Calculated properties

compound  space group  case  experiment  functional  remark  result
manganese sulfide MnS  Fm-3m  -  ordered moment 4.54 μB (for Mn, at 4.2 K, by neutron diffraction)  BLYP  not the ground state  N(E) within ~0.2 eV of EF 0.444 states/eV per atom; ⟨vF⟩ 4.018 10⁵ m/s; spin polarization near EF 14.94 %; maximum site-projected spin moment 4.504 Bohr magnetons
calcium cadmium fluoride CaCdF4  P4/mmm  +1.6% biaxial strain in (100), no Poisson relaxation  -  PET-OMAD-S+D3(BJ) (machine-learned potential)  -  strain energy 4.519 meV atom⁻¹; mean in-plane stress σ∥ (positive = tensile) 3.355 GPa
ZnSnPAs  Pmm2  uniaxial strain ε = +0.5% along [010]  -  GGA-PBE  -  softest optical mode frequency at q = 0 (negative if unstable) 65.98 cm⁻¹
scandium magnesium germanide ScMgGe  P63/mmc  -  -  r²SCAN  -  ρ 4.156 g cm⁻³; mean nearest-neighbor separation 2.777 Å; cell parameter a 4.558 Å; unit cell dimension c 6.302 Å; ⟨d⟩ from the Mg site to its 7 NNs 2.881 Å
WReSe4  P-6m2  on the lattice of WReS4  -  GGA-PBE  -  N(E) within ~0.2 eV of EF 0.454 states/eV per atom
SnGeSe2  Cmc21  +2.4% biaxial strain in (100), no Poisson relaxation  -  HSE06@PBE  -  calculated VBM–CBM gap 0.56 eV
cerium tin sulfide Ce2SnS5  Pbam  +1% (100) biaxial strain  -  DFT-LDA  -  atomic volume 20.5 Å³ per atom
Zn2NBr  Pnma  +2.4% (100) biaxial strain  -  GGA-PBE  -  effective mass of electrons 0.21 mₑ
BAl3Sb2As2  Amm2  -  -  r2SCAN+D3(BJ)  -  atomic volume 23.1 Å³ per atom
BiSbSe2Te  R3m  -  -  PBE+D3(BJ)  -  softest optical mode frequency at q = 0 (negative if unstable) 46.64 cm⁻¹
Pb4SSe3  I4/mmm  -  -  PW91  doubtful: the gap is so narrow that the bands may be inverted  effective mass of electrons 0.13 mₑ
WMoS2Se2  P3m1  -3.6% biaxial strain in the (0001) plane  WMoS2Se2 (alloy, P63/mmc): optical gap 1.74 eV (nanostructure, UV-Vis absorbance)  optB88-vdW  -  calculated lowest direct bandgap 0.517 eV
wurtzite MgSe  P63mc  -  -  WC  without LO-TO splitting  highest optical phonon frequency at Γ 290 cm⁻¹
barium manganese antimonide BaMnSb2  I4/mmm  -  -  GGA-PBE  not the ground state  calculated VBM–CBM gap 0.00 eV
Cu3Au-type PdAu3  -  uniaxial strain ε = +3% along [001]  -  EAM (force field)  without LO-TO splitting  highest optical phonon frequency at Γ 146 cm⁻¹
intermetallic Fe15Co  Pm-3m  uniaxial strain ε = -1% along [001]  -  GGA-PBEsol  -  atomic volume 10.9 Å³ per atom
vanadium manganese oxide VMnO4  Cmmm  -  -  GGA-PBEsol  -  N(E) within ~0.2 eV of EF 0.487 states/eV per atom; spin polarization near EF -28.31 %; maximum site-projected spin moment 2.581 Bohr magnetons
spinel CdCr2Se4  -  -  saturation moment per atom 0.854 μB (spinel)  GGA-PBEsol  -  net magnetization 0.86 μB/atom
potassium lithium bismuth oxide KLiBi2O6  R32  -3% strain along the [1-100] axis, no transverse cell relaxation  -  SCAN  -  calculated lowest direct bandgap 0.356 eV
Ge3Si  P3m1  -  -  WC  -  calculated VBM–CBM gap 0.00 eV
PbSeO3  -  sheet, +1.5% biaxial strain in its plane  -  r2SCAN+SOC  -  electron affinity χ 2.37 eV
sodium hydride NaH  Fm-3m  uniaxial strain ε = -2.4% along [001]  unstrained NaH (Fm-3m): highest zone-centre phonon 500.3 cm⁻¹ (powder, zone-centre TO phonon)  PBE+D3(BJ)  without LO-TO splitting  highest optical phonon frequency at Γ 658 cm⁻¹
vanadium manganese cobalt arsenide V2MnCoAs2  R3m  -4.5% (11-20) biaxial strain  -  PBE+U  -  atomic volume 13.4 Å³ per atom
Ga5NP3As  Imm2  -  -  GGA-PBEsol  without LO-TO splitting  highest optical phonon frequency at Γ 449 cm⁻¹
La2PdNiGa4  Amm2  -  -  DFT-LDA  -  calculated VBM–CBM gap 0.00 eV
Al3In  I4/mmm  -2% biaxial strain in the (001) plane  -  RPBE  doubtful: the k-mesh, or the interpolation on it, may be too coarse  strain energy 2.169 meV atom⁻¹; mean in-plane stress σ∥ (positive = tensile) -0.379 GPa
Fe2AsSb  Amm2  -  -  GGA-PBEsol  -  N(E) within ~0.4 eV of EF 0.961 states/eV per atom; spin polarization near EF -38.04 %; maximum site-projected spin moment 1.171 Bohr magnetons
sodium iron tin oxide NaFeSn2O6  C2/c  FM  -  HSE  -  calculated VBM–CBM gap 3.40 eV
AgI  Cmcm  on the lattice of InI  unstrained AgI (wurtzite, P63mc): band gap 2.8 eV (300 K)  r²SCAN  -  calculated VBM–CBM gap 1.22 eV
barium lead niobium oxide Ba3PbNb2O9  P63/mmc  +1% (0001) biaxial strain  -  GGA-PBEsol  -  atomic volume 16.7 Å³ per atom
CdSiN2  R3m  -0.5% (0001) biaxial strain  -  PET-MAD-S 1.6 (machine-learned potential)  without LO-TO splitting  highest optical phonon frequency at Γ 1078 cm⁻¹
barium yttrium manganese oxide BaYMn2O5  P4/mmm  uniaxial strain ε = +2.4% along [001]  unstrained BaYMn2O5 (P4/nmm): ordered moment 3.91 μB (for Mn, powder neutron diffraction)  RPBE  not the ground state  N(E) within ~0.2 eV of EF 0.228 states/eV per atom; spin polarization near EF 28.84 %; maximum site-projected spin moment 3.620 Bohr magnetons